- Sc4ZnC2Bi (P-6m2, no. 187): MACE-MPA-0 (machine-learned potential) V/N 18.2 Å³ per atom
- La4YSe5 (I4/m): SevenNet-l3i5 (machine-learned potential) V/N 27.6 Å³ per atom
- BaSnSO2 (P4/mmm): r²SCAN V/N 17.9 Å³ per atom
- PtAg5 (P-62m): PBEsol V/N 16.3 Å³ per atom
- Ba2SbAs3P2 (P1, no. 1): r²SCAN V/N 28.6 Å³ per atom
- PbSi7C2 (Cm): GFN1-xTB (tight binding) V/N 18.5 Å³ per atom
- Sr4Ir2NiPtGa8 (Cm, no. 8): PET-OMat-S (machine-learned potential) V/N 21.6 Å³ per atom
- perovskite YGaO3 (Pnma): HSE06 V/N 11.0 Å³ per atom
- TaVRuAl (F-43m, no. 216): PET-OMat-S (machine-learned potential) V/N 15.2 Å³ per atom
- iron(II) niobate (C2/m, no. 12): HSE06 V/N 12.4 Å³ per atom; vs experiment: FeNb2O6 (Pbcn): volume = 11.47 Å³/atom (diffraction)
- K4Si2As3P (Cm, no. 8): vdW-DF3-opt1 V/N 28.0 Å³ per atom
- Sr3MgPd3 (Cmcm, no. 63): PBEsol V/N 25.3 Å³ per atom
- Ag6Cu (R-3, no. 148): MACE-MPA-0 (machine-learned potential) V/N 17.3 Å³ per atom
- Sc3GaAl2P6 (C222, no. 21): PET-OMAD-S (machine-learned potential) V/N 19.7 Å³ per atom
- YScSe2 (P-3m1, no. 164): r²SCAN V/N 22.5 Å³ per atom
- Ti2AgAl3 (P3m1, no. 156): PET-OMat-S (machine-learned potential) V/N 17.0 Å³ per atom
- Mn2CrCo6Ge3 (C2/m, no. 12): PBEsol V/N 11.5 Å³ per atom
- Hf2Zn2Ga (Cmmm, no. 65): PBEsol V/N 16.7 Å³ per atom
- CsRbNa4Ag6P4 (P2/m, no. 10): PET-OMat-S (machine-learned potential) V/N 25.1 Å³ per atom
- CoCu2In3 (C2/m): PET-OMat-S (machine-learned potential) V/N 16.4 Å³ per atom
- NbMo3Co3 (P-6m2, no. 187): PBEsol V/N 13.2 Å³ per atom
- YCuOSe (P4/nmm, no. 129): r2SCAN+D3(BJ)-ATM V/N 16.2 Å³ per atom
- Sc3RhPd2Ga3 (P-62m, no. 189): r²SCAN V/N 17.0 Å³ per atom
- Sc3Sn2Si3 (P-62m, no. 189): r²SCAN V/N 20.1 Å³ per atom